Calculated properties

We ran HSE06 on SrSi4O9 (space group P-6c2) and found that its computed band gap is 6.27 eV.
We ran r2SCAN+U on SrMn(CO3)2 (space group P63/m) and found that its largest atomic moment is 4.29 μB, its magnetisation is 0.00 T and its lead of parallel spins over the best other order is -4 meV per magnetic atom.
When Na2YScS4 (space group R-3m) is calculated with HSE06, the computed least direct gap is 3.71 eV.
We ran r2SCAN on ZrO(SeO3) (space group P21/m) and found that its electronic permittivity is 3.96.
We ran r2SCAN+rVV10 on BiGaSe2 (space group R-3m) and found that its plasma frequency along a is 5.48 eV, its plasma frequency along b is 5.48 eV, its plasma frequency along c is 1.02 eV and its highest plasma frequency of any direction is 5.48 eV.
We ran r2SCAN on La3Ir (space group Pnma) and found that its density is 7.95 g/cm³, its energy above competing phases is -3 meV/atom, its cohesive energy is 5.26 eV/atom and its states at Fermi level is 0.98 per eV per atom.
When YB (space group Cmcm) is calculated with r2SCAN+rVV10, the bulk modulus is 72 GPa.
We ran HSE06 on BaB2C8 (space group C2/c) and found that its formation energy is -0.17 eV/atom.
We ran r2SCAN+U on NaNiO2 (sodium nickel dioxide) (space group C2/m) and found that its shear modulus is 79 GPa and its Young's modulus is 194 GPa.
When the (100) surface of BaAl3 (space group Cmcm) is calculated with r2SCAN, the surface energy is 0.75 J/m2.
When Sr2NiH4 (space group Pnma) is calculated with r2SCAN, the formation energy is -0.56 eV/atom.
When AgGaSiS4 (space group I-4) is calculated with r2SCAN, the density is 3.58 g/cm³, the energy above competing phases is 0 meV/atom and the cohesive energy is 3.86 eV/atom.
When α-hexaboron monoxide is calculated with r2SCAN, the density is 2.62 g/cm³, the energy above competing phases is -40 meV/atom and the cohesive energy is 6.43 eV/atom. Experiment gives it a density of 2.64 g/cm³ (B4C type, powder).
We ran r2SCAN on HfB2O5 (space group P21) and found that its shear modulus is 118 GPa and its Young's modulus is 294 GPa.
When TeSeO4 (space group Ima2) is calculated with HSEsol, of the electrons alone, at long wavelengths, the refractive index is 2.019 and the birefringence is 0.379.
When Cs5SnSbP2 (space group Pnma) is calculated with r2SCAN+rVV10, the volume is 40.7 Å³/atom.
We ran r2SCAN+rVV10 on LiAlTe2 (space group I-42d) and found that its net magnetic moment is 0.00 μB/atom.
When Y2S3 (diyttrium trisulfide) (space group P-4m2) is calculated with r2SCAN, the volume is 22.4 Å³/atom. Experiment gives Y2S3 (P21/m) a volume of 23.57 Å³/atom (293 K, diffraction).
When Y2SiO4(CO3) (space group P-1) is calculated with r2SCAN, the lattice thermal conductivity in its best direction at 300 K by the Boltzmann equation in r2SCAN is 5.62 W/(m K).
We ran r2SCAN on Bi8TiF6 (space group P21/m) and found that its formation energy is -1.63 eV/atom.
When wurtzite carborundum is calculated with DD-r2SCANH, the computed band gap is 3.53 eV. Measurements on SiC (P63mc) find a band gap of 3.33 eV (optical).
When CdZnSb3As (space group P41) is calculated with r2SCANh, the computed band gap is 1.24 eV.
When CdZn2TeI2Br2 (space group I-4m2) is calculated with r2SCANh, the volume is 35.0 Å³/atom.
We ran G₀W₀@PBEsol on D03 Fe3Co and found that its lifetime of electrons at 2 eV by G0W0 from PBEsol is 4.2 fs, its inelastic mean free path of electrons at 2 eV by G0W0 from PBEsol is 1.1 nm, its inelastic mean free path of electrons at 5 eV by G0W0 from PBEsol is 1.1 nm, its lifetime of holes at 2 eV by G0W0 from PBEsol is 4.3 fs, its inelastic mean free path of holes at 2 eV by G0W0 from PBEsol is 0.9 nm and its ratio of majority to minority electrons' paths at 2 eV by G0W0 from PBEsol is 22.8.